Simulation summary

We ran DFT-HSE06 on VS in #194 and found that its calculated minimum direct energy gap is 2.76 eV.
We ran DFT-HSE06 on ErY2In3Te6 in C2/m (remark: 4f levels left out) and found that its calculated minimum direct energy gap is 0.91 eV.
When TlPbVBr₆ in #149 is calculated with r2SCAN+U+rVV10, the calculated minimum direct energy gap is 1.02 eV and the calculated band gap with SOC is 0.91 eV.
We ran r2SCAN+rVV10 on C₁₈H₁₀F₂N₂O₄ in #14 and found that its calculated minimum direct energy gap is 1.09 eV.
We ran DFT-HSE06 on Rb₂NiIO₆ in #12 and found that its calculated minimum direct energy gap is 2.78 eV and its calculated band gap with SOC is 2.72 eV.
When BaNiUS₄ in #2 is calculated with DFT-HSE06, the calculated minimum direct energy gap is 1.66 eV.
We ran DFT-HSE06 on RhAsP in #14 and found that its calculated minimum direct energy gap is 1.00 eV and its calculated band gap with SOC is 0.90 eV.
We ran DFT-HSE06 on Sr₂BeHfS₅ in #36 and found that its calculated minimum direct energy gap is 2.03 eV, its calculated band gap with SOC is 1.90 eV and its calculated minimum direct band gap with spin-orbit coupling is 2.02 eV.
We ran r2SCAN+rVV10 on KCeCuTe₃ in #63 and found that its calculated minimum direct energy gap is 0.56 eV and its calculated band gap with SOC is 0.46 eV.
We ran DFT-HSE06 on ordered FeAs₁.₅P₀.₅ in #6 and found that its calculated minimum direct energy gap is 1.79 eV and its calculated band gap with SOC is 1.23 eV.
We ran DFT-HSE06 on Na₃Cr₃SiSe₈ in #166 and found that its calculated minimum direct energy gap is 1.27 eV.
We ran DFT-HSE06 on BaCo₃(P₂O₇)₂ in #14 and found that its calculated minimum direct energy gap is 4.86 eV.
We ran DFT-r2SCAN on NaAmIrH₆ in #216 and found that its calculated minimum direct energy gap is 0.21 eV and its calculated band gap with SOC is 0.00 eV.
When CoGaBrCl₄ in #2 is calculated with DFT-HSE06, the calculated minimum direct energy gap is 3.92 eV.
We ran DFT-HSE06 on Ba₅(BO₃)₃F in #62 and found that its calculated minimum direct energy gap is 5.68 eV and its calculated band gap with SOC is 5.68 eV. As measured, it has an optical gap of 5.42 eV (orthorhombic, Sr5(BO3)3F type, single crystal, 80 K, optical absorption) and an optical gap of 5.3 eV (orthorhombic, Sr5(BO3)3F type, single crystal, 300 K, optical absorption).
When C21H15BrO in P-1 is calculated with r2SCAN+rVV10, the calculated minimum direct energy gap is 3.05 eV.